DFT results

r2SCAN meta-GGA run on monoclinic K₈O₁₀P₂ (No. 12) finished: calculated minimum direct band gap = 3.27 eV
r2SCAN meta-GGA run on orthorhombic Os₃ScB₄ (No. 63) finished: magnetic moment = 0.00 μ_B/atom
VASP (r2SCAN) run on Si with 1×10¹⁵ cm⁻³ Ga at +0.32% strain (remark: the next with an even envelope) finished: energy gap to the next level = 23.6 meV
r2SCAN meta-GGA run on tetragonal Ga₂ZrGe (No. 139) finished: E_f = -0.41 eV/atom
r2SCAN+rVV10 run on CsAlPo2 (I4/mcm) finished: V/N = 38.9 Å^3/atom
Our DFT code (r2SCAN) run on magnesium-doped GaN with a dopant concentration of 10^17.8 cm⁻³, annealed at 900 °C after growth at 900 °C, an anion share of 1 and a hydrogen partial pressure of 10^0 bar (remark: hydrogen from H2 or its compound with the anion, whichever gives it the lower chemical potential) finished: Fermi level EF at T = 300 K = 0.180 eV, EA − EV = 0.218 eV
r2SCAN meta-GGA run on orthorhombic AlCuS₂ (No. 26) finished: V/N = 18.4 Å^3/atom [observed: AlCuS2 (I-42d): volume = 18.38 Å³/atom (diffraction)]
vdW-DF3-opt2 run on orthorhombic PdS₆Cl₂ (No. 64) finished: magnetic moment = 0.00 μ_B/atom
r2SCAN+rVV10 run on perovskite HfCaO₃ finished: magnetic moment = 0.00 μ_B/atom
r2SCAN meta-GGA run on rhombohedral perovskite AlLaO₃ finished: E_f = -3.62 eV/atom [observed: formation enthalpy = -3588 kJ/mol for La2Al2O6 (298 K)]
r2SCAN meta-GGA run on cubic CuS(110) surface (No. 216) finished: work function φ = 6.07 eV
VASP (HSE06 single points, Freysoldt) run on fourfold-coordinated vacancy adjacent to Sn in HfO₂ at Δμ(O) = −3 eV finished: thermodynamic trap depth for the first electron = 2.55 eV, first-electron lattice relaxation energy E_rel = 1.80 eV, vertical excitation energy of the first trapped electron to the conduction band edge = 4.35 eV
r2SCAN+rVV10 run on cubic Ga₄In₃Pd₃(110) surface (No. 229) finished: work function φ = 4.22 eV
DFT (PBE) run on cubic Au (No. 225) finished: magnetic moment = 0.00 μ_B/atom
VASP (PBEsol with hybrid band edges) run on GaAs (dopant: Be, doping density: 10^15.9/cm³, growth: 900 °C at anion share 0.4) finished: log10 hole carrier concentration (cm-3) = 16.08, log10 of the number of compensating elementary charges per cm³ = 14.15, log10 dopant solubility [cm^-3] = 20.05, supersaturation (μ − μ_sat) = -1.67 eV
r2SCAN meta-GGA run on Os2TiSi (Fm-3m), (110) surface finished: work function φ = 4.62 eV
r2SCAN meta-GGA run on tiemannite (HgSe) finished: E_f = -0.26 eV/atom [observed: formation enthalpy = -10.4 kcal/mol (298 K)]
DFT (PBE) run on ZrN-gated HfO₂/SiO₂ bilayer (2.3 nm/0.7 nm) containing 2 cap-plane Al and 2 second-plane O atoms plus 3 oxygen-plane and 4 contact-plane vacancies finished: interface separation work (W_sep) = 6.17 J/m^2
r2SCAN meta-GGA run on NdScTe3 (C2/c) finished: V/N = 35.0 Å^3/atom
r2SCAN meta-GGA run on AcNpO4 (C2/m) finished: V/N = 14.7 Å^3/atom
r2SCAN, from the elastic constants run on rock-salt CaS (Fm-3m) finished: compressional wave speed in the polycrystal = 6.78 km/s, polycrystalline transverse sound velocity = 4.09 km/s, Debye characteristic temperature from elastic data = 470 K
r2SCAN meta-GGA run on orthorhombic PtLu₂ (No. 62) finished: V/N = 23.1 Å^3/atom
BEEF-vdW run on BiZr2F11 (Pba2) finished: magnetic moment = 0.00 μ_B/atom
DFT (PBEsol) run on Si(111) surface with 2/3 ML of I and 1/3 ML of H finished: grafting energy E_graft = -0.440 eV per site
r2SCAN meta-GGA run on WOsB4 (P-6m2), (10-10) surface finished: surface energy per unit area = 2.88 J/m^2
DFT (PBE) run on cubic Ru₃Pa (No. 221) finished: magnetic moment = 0.00 μ_B/atom
r2SCAN+rVV10 run on trigonal PtBa₂K (No. 156) finished: calculated band gap = 0.00 eV
r2SCAN+rVV10 run on trigonal ThLi₂N₂(0001) surface (No. 164) finished: ionization potential = 2.70 eV
r2SCAN+U run on tetragonal MoCuO₄ (No. 82) finished: maximum local moment m_max = 0.67 Bohr magnetons, net magnetization = 0.12 T, energetic preference for ferromagnetism over the lowest-lying alternative ordering = 2 meV per magnetic atom
r2SCAN meta-GGA run on hexagonal GaTi₃C₂ (No. 194) finished: mass density = 5.26 g/cm³, formation energy ΔEcp relative to the most competing phases = -9 meV/atom, E_coh per atom = 6.28 eV/atom, density of states at the Fermi energy = 0.28 per eV per atom
r2SCAN meta-GGA run on hexagonal NiFeP (No. 189) finished: mass density = 7.37 g/cm³, formation energy ΔEcp relative to the most competing phases = 48 meV/atom, E_coh per atom = 4.62 eV/atom, density of states at the Fermi energy = 0.16 per eV per atom
DFT (PBE) run on cubic RhAc(210) surface (No. 221) finished: work function φ = 2.56 eV